Crystal & Symmetry & Case & observed & Method & Volume per atom [Å3/atom] \\
\hline
Pt₂B & Pnnm, No. 58 & - & - & mBEEF & 12.7 \\
SnZrS₂TeSe & Cc, No. 9 & 1/1 SL & - & SevenNet-l3i5 (machine-learned potential) & 27.5 \\
AuCuNi₆ & P2/m, No. 10 & 1/1 SL & - & EAM (force field) & 11.8 \\
AuCuMg₄Sr₂ & C2/m, No. 12 & 2/2 SL & - & PBEsol & 24.9 \\
hexagonal close-packed nickel & - & - & Ni (Fm-3m): volume 10.94 Å³/atom (293 K, diffraction) & LDA & 10.1 \\
VRuNiPt & Pmmm & - & - & PBEsol & 12.8 \\
Mg₂SrBaO₈ & C2, No. 5 & 2/2 SL & - & PBEsol & 12.7 \\
Sc₂MgO & R-3m, No. 166 & - & - & r2SCAN & 17.2 \\
Cs₂CAs₂ & C2/m, No. 12 & - & - & HSE06 & 41.4 \\
Ca3MgC & Pm-3m & - & - & PBEsol & 26.6 \\
CrMoAs4 & P-3m1 & 2 + 2 superlattice & - & PBEsol & 17.7 \\
Mg₂GeSiN₄ & I-4, No. 82 & - & - & PET-OMat-S (machine-learned potential) & 11.4 \\
Nb₄ZrHfN₂ & P2₁/m, No. 11 & 2/2 SL & - & PBEsol & 14.9 \\
RuPd & P-6m2, No. 187 & 1/1 SL & - & N12 & 14.0 \\
NiAg & Cmmm, No. 65 & - & - & PET-OMat-S (machine-learned potential) & 14.2 \\
Sn₂Mg₂SbPAs₂ & P1, No. 1 & 2/2 SL & - & r2SCAN & 28.5 \\